EV93 predicts that Zn₃Cd₂STe₄ [Cm] has a calculated widest gap near the Fermi level of 0.689 eV and a calculated gap between filled and empty levels of 0.689 eV.
DFT-PBEsol predicts that Mo₂TiHfN₂ [Pm] has a density of states within about 0.4 eV of the Fermi level of 0.458 states/eV per atom.
DFT-PBEsol gives a Mo₂Nb(001) slab [I4/mmm] (19.1 Å thin film) a density of states within about 0.2 eV of the Fermi level of 1.026 states/eV per atom.
r2SCAN+D3(BJ)-ATM predicts that the (10-11) surface of La6NbO12 [R-3] (13.2 Å film) has a work function of 5.4 eV.
DFT-PBEsol gives Zn substituting for Mg in CaMg2Co9 [C2/m] (1 in 6) a substitution energy of 0.3 eV.
rev-vdW-DF2 gives Mn substituting for Cu (site 4 of 4) in Pt3Cu4Al [R3m] (25% Mn) a density of states within about 0.4 eV of the Fermi level of 0.701 states/eV per atom, a spin polarisation near the Fermi level of 6.45 %, a net spin moment of the cell of 3.445 μB and a largest spin moment on one atom of 3.168 μB.
DFT (r2SCAN) predicts that Ge substituting for In (site 3 of 3) in La3In5 [Cmcm] (1 in 20) has a density of states within about 0.4 eV of the Fermi level of 0.630 states/eV per atom.
hybrid DFT (HSE06) predicts that an YB₂C(100) slab [Pbam] (13.4 Å thin film) has a work function of 3.0 eV.
DFT (r2SCAN) gives an InPdBa(010) slab [C2/m] (4.7 Å thin film) a density of states within about 0.2 eV of the Fermi level of 0.548 states/eV per atom.
r2SCAN+SOC predicts that copper substituting for indium in L12 InAg₃ (site fraction 1/8) (remark: doubtful) has a substitution energy of 0.4 eV.
DFT (r2SCAN) gives molybdenum substituting for chromium (site 3 of 3) in Cr₅Ba₅O₁₄ [P3̄m1] (site fraction 1/5) (remark: not the ground state) a lattice constant a of 5.778 Å, a lattice constant c of 12.16 Å, a mean distance from the doped site to its 4 nearest neighbours of 1.833 Å and a change in volume per atom of 3.154 %.
DFT (r2SCAN) predicts that a neutral vacancy on the lanthanum sublattice in Cr₂La₂CSi₂ [I4/mmm] (relative to the pure elements, supercell of 35 atoms) has a formation energy of 3.0 eV.
DFT (r2SCAN) gives Al₃W₂MoO₁₂ [C2/m] a volume of 10 Å³/atom.
AM05 predicts that SnIn₂SiO₆ [P31m] (remark: doubtful: it includes the strain energy of another functional's geometry) has a formation energy of -1.6 eV/atom.
DFT (r2SCAN) predicts that the (001) surface of FeCoNi3 [Cmcm] (13.9 Å film) has a density of states within about 0.2 eV of the Fermi level of 0.669 states/eV per atom, a spin polarisation near the Fermi level of -58.76 % and a largest spin moment on one atom of 3.261 μB.
DFT (r2SCAN) gives a neutral Al vacancy in BaAlGe [P-6m2] (24-atom cell, from the pure elements) (remark: doubtful: it includes the strain energy of another functional's geometry) a formation energy of 1.0 eV.
SevenNet-l3i5 (machine-learned potential) gives a neutral vacancy on the barium sublattice in Au₆SrBa₂ [P3̄1m] (relative to the pure elements, supercell of 27 atoms) a formation energy of 2.7 eV.
DFT (r2SCAN) gives lithium substituting for gallium in GaRh₂Mn [P4/mmm] (site fraction 1/8) a substitution energy of 1.4 eV.
DFT (LDA) gives a sheet of Mo2S2SeTe (remark: doubtful) an ionization energy of 5.2 eV.
PBEsol+D3(BJ) predicts that a cubic Li₂S(110) slab (16.1 Å thin film) has an electron affinity of 2.1 eV.
DFT (r2SCAN) predicts that a Zn₅ScMg₄(110) slab [P4/mmm] (4.6 Å thin film) (remark: doubtful: the cells may differ in a second way, such as a distortion that only some of them made, so their differences needn't come from the stated change) has a density of states within about 0.2 eV of the Fermi level of 0.391 states/eV per atom.
optB88-vdW predicts that bismuth substituting for platinum in CaF2-type Al₂Pt (site fraction 1/16) has a density of states within about 0.4 eV of the Fermi level of 0.359 states/eV per atom.
r2SCAN+D3(BJ) predicts that a Nb₂SnO₆(001) slab [C2/c] (11.1 Å thin film) (remark: doubtful: it includes the strain energy of another functional's geometry) has a surface energy of 1.0 J/m2.
hybrid DFT (HSE06) predicts that a Mo₃Ti₂(112̄0) slab [R3̄m] (8.8 Å thin film) has a density of states within about 0.2 eV of the Fermi level of 0.583 states/eV per atom.
DFT (r2SCAN) gives In₂PbO₄ [C2/m] a lattice constant a of 6.472 Å, a lattice constant b of 3.737 Å, a lattice constant c of 9.589 Å, a density of 7.359 g/cm³, a mean distance to the nearest neighbour of 2.130 Å and a mean distance from Pb to its 6 nearest neighbours of 2.543 Å.
hybrid DFT (HSE06) gives AuCuRbCsCl₆ [I4̄m2] (remark: doubtful: two programs disagree under PBEsol) a reflectance at 589 nm of 28.59 % and an extinction coefficient at 589 nm of 1.350.
hybrid DFT (HSE06) predicts that Ni₃CaSr [P3m1] has a density of states within about 0.2 eV of the Fermi level of 0.369 states/eV per atom.
HSE06+D3(BJ) predicts that mercury substituting for gallium (site 1 of 3) in monoclinic GaTe (8.33% Hg-doped) has a calculated widest gap near the Fermi level of 1.218 eV and a calculated gap between filled and empty levels of 0.000 eV. Experimentally, undoped GaTe (C2/m) has a band gap of 1.65 eV (micro-photoluminescence).
AM05 gives aluminum substituting for zinc (site 1 of 2) in monoclinic ZnAs₂ (site fraction 1/16) a calculated widest gap near the Fermi level of 0.306 eV and a calculated gap between filled and empty levels of 0.000 eV. In the lab, undoped ZnAs2 (P21/c) shows a band gap of 0.92 eV.
DFT (r2SCAN) gives Zr₃GeSi [C2/m] a density of states within about 0.4 eV of the Fermi level of 0.682 states/eV per atom.
r2SCAN+SOC predicts that a neutral vacancy on the aluminum sublattice (site 2 of 2) in Al₃Ru₆TaTi₂ [P3̄m1] (36-atom supercell) has a density of states within about 0.4 eV of the Fermi level of 0.709 states/eV per atom.
DFT (r2SCAN) predicts that the (110) surface of Ba8Mg [I4/mmm] (10.1 Å film) has a surface energy of 0.4 J/m2.